GdB12 (Fm-3m): theory against experiment

Density
- calculated, PBE: 4.5 g/cm³
- calculated, PBEsol: 4.566 g/cm³
- calculated, r2SCAN: 4.5 g/cm³
- lab: 4.475 g/cm³ (cubic)

Lattice constant a
- calculated, PBEsol: 7.474 Å
- lab: 7.524 Å